Calculated properties

Sn4As3 (R-3m); r²SCAN; resistivity at 300 K: 24.1 μΩ cm [experiment: resistivity 34 μΩ cm (single crystal, in the basal plane, 300 K, four-probe)]
HgAsO3 (P-31m), start: r²SCAN; GW (G0W0 from r2SCAN); calculated band gap: 3.36 eV
LuInGa2O6 (lutetium indium gallium oxide) (Cm); DD-r2SCANH with spin-orbit coupling; excess of the least direct gap over the band gap by DD-r2SCANH: 0.00 eV
MgIn2Se4 (magnesium indium selenide) (P-1), gap: HSE06, wavelength: 1550, thickness: 500; r2SCAN with independent particles and HSE06's gap, where absorption reaches 1 per μm (remark: by direct transitions alone, 0.22 eV above the indirect gap); photon energy at which absorption reaches 1 per μm: 2.10 eV
NaSn2As2 (R-3m); r²SCAN; magnetic moment: 0.00 μB/atom
2H-PbI2, carriers: electrons; a thermal average over PBEsol's bands (fitted to HSE06's, with spin-orbit coupling); electrons' conductivity mass on HSE06's bands: 0.367 mₑ
MgHfCdB3 (magnesium hafnium cadmium boride) (P-3m1); r²SCAN; volume: 12.6 Å³/atom
Pd-Cu-Zn-In compound Pd2Cu3Zn4In (Cmmm); r²SCAN; density: 9.32 g/cm³; cohesive energy: 3.06 eV/atom; states at Fermi level: 0.325 per eV per atom